{"compound": "Ba3Pd4As4", "space_group": "C2/m, monoclinic", "method": "PBEsol", "300 K nanowire resistivity for a square cross section 8 nm on a side [μΩ·cm]": 98.9}
{"compound": "ErNi5H6", "space_group": "P3m1, trigonal", "method": "r2SCAN", "ratio of the two largest principal plasma energies (smaller/larger)": 0.65, "integrated solar absorptance A_sol of an optically flat surface [%]": 46, "daylight transmittance at a film thickness of 10 nm [%]": 50, "−ε1/ε2 at 633 nm": 0.42, "optical reflectance for 633 nm light [%]": 51, "633 nm reflectivity contrast between light polarizations [points]": 5}
{"compound": "Al4C3", "space_group": "P63mc, hexagonal", "method": "HSE06", "atomic volume [A^3/atom]": 11, "expt.": "Al4C3 (R3m): volume = 11.39 Å³/atom (diffraction)"}
{"compound": "LiCrTiO4", "space_group": "Imma, orthorhombic", "method": "r2SCAN+U", "atomic volume [A^3/atom]": 10}